DFT results

- CsKNa2Se2 (space group P21/m): B1WC calculated electronic band gap 2.9 eV
- tetragonal NbTbBa2O6 (space group I4/m, no. 87): HISS calculated electronic band gap 4.7 eV
- rhombohedral HfSe2 (space group R-3m, no. 166): v2-sregTM calculated electronic band gap 0.6 eV; vs experiment: HfSe2 (CdI2 type, P-3m1): band gap = 1.13 eV (indirect, optical absorption)
- Ti2SbTe2 (space group R-3m), sheet, 1 layer: HSEsol calculated electronic band gap 0.0 eV
- CaVB4 (space group P6/mmm), (11-20) surface, 7.6 Å film: HSE calculated electronic band gap 0.0 eV
- monoclinic AsP (space group P2/m, no. 10), nanosheet, 3 layers: optB88-vdW calculated electronic band gap 0.0 eV; vs experiment: bulk AsP (alloy, Cmce): band gap = 0.23 eV (FTIR absorption)
- monoclinic Sn2CuAu3Ag5 (space group Cm, no. 8): GGA-PBEsol calculated electronic band gap 0.0 eV
- triclinic NbSe2Cl2 (space group P-1, no. 2), nanosheet, 1 layer: vdW-DF3-opt1 calculated electronic band gap 1.2 eV
- trigonal Ga2Pd2ScLa (space group P-3m1, no. 164), (10-10) face, 7.7 Å film: r²SCAN calculated electronic band gap 0.0 eV
- YSc2N3 (space group Cmcm): HSE calculated electronic band gap 1.5 eV
- Y4ZnAl3 (space group P4/mmm): HSEsol calculated electronic band gap 0.0 eV
- tetragonal AlRhRuNb (space group P4mm, no. 99), (110) face, 8.5 Å film: HSE calculated electronic band gap 0.0 eV